DFT results

crystal  space group  system  experiment  functional  calculated E_gap [eV]
Cd3Ag3Sn2  Pmm2  -  -  PBE  0.00
BiSbTe3  C2/m  atomically thin sheet, 2L  -  r2SCAN+rVV10  0.60
BN  P-6m2  sheet, 2 layers  BN (P-6m2): optical gap 6.15 eV (nanostructure, 1 layer, 4 K, deep-UV reflectance contrast)  r2SCAN  5.10
wurtzite InN  P63mc  (10-10) surface, 12.3 Å film  bulk InN (P63mc): band gap 0.7 eV (photoluminescence)  HSE06  0.88
In4AlP3As2  R3m  (11-20)-oriented surface, film thickness 4.2 Å  -  PBE  1.86
MnP-type WP  Pnma  (001) surface, 9.4 Å film  bulk WP (Pnma): band gap 0 eV (a metal, no gap)  PBE  0.00
MgCd3S4  P21/m  (010) surface, 3.8 Å film  -  PBEsol  1.22
ordered Sn0.25Si0.75  R3m  (11-20)-oriented surface, 6.1 Å film with H-terminated surfaces  -  r2SCAN  1.67
Ge2N2O  Cmc21  (110)-oriented surface, film thickness 9.8 Å  -  HSE06@PBE  3.34
InSc3O6  R3  -  -  r2SCAN  4.64
thortveitite-type Lu2Si2O7  -  -  optical gap 7.15 eV (10 K, exciton peak in synchrotron VUV luminescence excitation)  PW91  4.78
rock-salt CdO  -  (001)-oriented surface, film thickness 14.1 Å  bulk CdO (Fm-3m): optical gap 2.3 eV (direct)  HSE06  0.95
chalcopyrite CuGaSe2  I-42d  (110) surface, 11.9 Å film  bulk CuGaSe2 (chalcopyrite, I-42d): band gap 1.68 eV  PBE  0.93
Sb2SeTe2  R3m  -  Sb2SeTe2 (alloy, R-3m): band gap 0.42 eV (98 K, FTIR)  HSE06  0.28
Si3GeSn2  Imm2  (100)-oriented surface, 8.2 Å film with H-terminated surfaces  -  LDA  0.81
hexagonal GaS  -  atomically thin sheet, 3L  GaS (2H hexagonal, P63/mmc): band gap 2.7 eV (few layers, 5 layers, spectroscopic imaging ellipsometry)  PBE+D3(BJ)  1.88
CsRbAu2Se2  Amm2  (010)-oriented surface, film thickness 14.3 Å  -  HSE06@PBE  2.48
Al3P2As  I-4m2  (100)-oriented surface, film thickness 3.9 Å  -  HSE06@PBE  2.82
Cs2TiPCl  P-6m2  (11-20)-oriented surface, film thickness 6.4 Å  -  r2SCAN  0.50
InAuSb2  R3m  (11-20)-oriented surface, film thickness 9.0 Å  -  PBEsol  0.00
beta-Si3N4  P63/m  (0001) surface, 4.4 Å film  bulk Si3N4 (amorphous): band gap 5.0 eV (approximate value)  PBE0@PBE  3.30
InBi  P4/nmm  (001) surface, 19.6 Å film  -  PBE  0.00
Ag  -  (110)-oriented surface, film thickness 7.1 Å  bulk Ag (Fm-3m): band gap 0 eV (a metal, no gap)  SCC-DFTB (tight binding)  0.00
chalcopyrite ZnSiP2  I-42d  -  band gap 2.1 eV (chalcopyrite)  HSE06@PBE  2.01
sinoite (Si2N2O)  -  (010)-oriented surface, film thickness 11.0 Å  -  PBEsol  3.11
orthorhombic PtSi  -  (010)-oriented surface, film thickness 5.4 Å  bulk PtSi (B31, Pnma): band gap 0 eV (a metal, no gap)  PBE+rVV10L  0.00
In2Al3GaN6  P1  -  -  PBE0@PBE  3.84
InGa3AlP2As3  Cm  -  -  PBE0  2.48
ScGaO3  R3c  -  -  GW (G0W0@PBEsol)  5.65
A-type Y2O3  -  -  Y2O3 (cubic bixbyite, Ia-3): optical gap 5.71 eV (powder, diffuse reflectance)  LDA  4.10
BaSrTi2O6  Cm  -  Ba0.5Sr0.5TiO3 (alloy, Pm-3m): optical gap 3.96 eV (film)  HSE06  3.73
Al2O3  R-3  -  Al2O3 (R-3c): band gap 8.8 eV  HSE06@PBE  7.48